DFT results

DFT (PBE) gives cubic CaRuO3 (Pm-3m) (remark: not the ground state) a V/N of 12.0 Å3/atom. Experiment gives CaRuO3 (Pnma) a volume of 11.29 Å³/atom (diffraction). DFT (PBEsol) predicts that Zr3Fe4Sb2 (P-62m) (at 3 GPa) has a change in cell volume of -1.840 %. GFN1-xTB (tight binding) gives In3P2As (P3m1) (-1% biaxial strain in the (0001) plane) a V/N of 26.7 Å3/atom. MACE-MPA-0 (machine-learned potential) gives tetragonal ordered Sr0.5Ca0.5RuO3 (I-42m, No. 121) (-2.4% (001) biaxial strain) an energy relative to the unstrained structure of 7.753 meV atom⁻¹ and a mean in-plane stress σ∥ (positive = tensile) of -4.461 GPa. PBE+D3(BJ) predicts that CdI2-type MgBr2 (remark: without LO-TO splitting) has an ω_max(Γ) of 303 1/cm. PBE+D3(BJ) predicts that trigonal NbSSe (P3m1, No. 156) (+1.6% (0001) biaxial strain) (remark: doubtful) has a density of states within about 0.4 eV of the Fermi energy of 0.713 states/eV per atom. MACE-MPA-0 (machine-learned potential) predicts that B27 FeB has a V/N of 8.4 Å3/atom. In experiments on it, the volume is 8.23 Å³/atom (300 K, diffraction). DFT (PBE) gives tetragonal ordered MgSn0.5Si0.5N2 (I-4, No. 82) a length of lattice vector a of 4.742 Å, a lattice constant c of 8.888 Å, a ρ_calc of 4.178 g/cm³, a ⟨dNN⟩ of 1.898 Å, a minimum first-shell coordination distance d_min of Mg of 2.090 Å and a maximum first-shell bond length around magnesium of 2.133 Å. MACE-MPA-0 (machine-learned potential) gives trigonal ordered In1.5Al1.5BN4 (P3m1, No. 156) (remark: without LO-TO splitting) an ω_max(Γ) of 1051 1/cm. r2SCAN meta-GGA predicts that hexagonal WReS4 (P-6m2, No. 187) has a density of states within about 0.2 eV of the Fermi energy of 0.381 states/eV per atom, a degree of spin polarisation around EF of 69.83 % and a highest spin moment of any atom of 0.787 Bohr magnetons. DFT (PBE) predicts that trigonal In5AlAs6 (P3m1, No. 156) (ε_biax = -2.25% in the (0001) plane, all other strains zero) has a calculated bandgap of 0.23 eV. DFT (PBE) gives an ultrathin sheet of ordered W0.5Mo0.5Se2 (under an in-plane biaxial strain of +4%) a ⟨dNN⟩ of 2.570 Å, a thickness between the outermost atoms of 3.260 Å, a minimum first-shell coordination distance d_min of Mo of 2.573 Å and a maximum first-shell bond length around molybdenum of 2.582 Å. DFT (PBE) gives rhombohedral Li2BiNbO6 (R3, No. 146) a ρ_calc of 5.998 g/cm³, a ⟨dNN⟩ of 1.984 Å, a length of lattice vector a of 5.279 Å, a lattice constant c of 14.17 Å and a ⟨dNN⟩ (Bi site, 6-fold coordination) of 2.139 Å. SevenNet-0 (machine-learned potential) predicts that monoclinic ordered Hf0.25Zr0.5Ti0.25Si2 (Cm, No. 8) has a Hill-averaged shear modulus GH of 52.61 GPa, a VRH-averaged elastic modulus E of 139.4 GPa, a νH of 0.325, a polycrystalline P-wave velocity of 6.120 km/s, an isotropic aggregate VS of 3.115 km/s and a Debye temperature (elastic) of 411.0 K. DFT (PBEsol) predicts that beta-NiAl (cell parameters taken from IrAl) has a density of states within about 0.2 eV of the Fermi energy of 0.468 states/eV per atom, a ⟨vF⟩ of 6.564 10⁵ m/s, a Hill-averaged shear modulus GH of 50.28 GPa, a VRH-averaged elastic modulus E of 127.8 GPa, an elastic modulus C11 of 127.0 GPa and an elastic modulus C12 of 76.11 GPa. As measured, unstrained NiAl (Pm-3m) has a C12 of 143.2 GPa (single crystal). As measured, unstrained NiAl (B2, Pm-3m) has a shear modulus of 71.5 GPa (298 K) and a C11 of 212 GPa (single crystal, 298 K). As measured, unstrained NiAl (Pm-3m) has a Young's modulus of 184 GPa (293 K). DFT (PBE) gives NaInO2 (R-3m) (+2.4% biaxial strain in the (0001) plane) (remark: without LO-TO splitting) an ω_max(Γ) of 440 1/cm.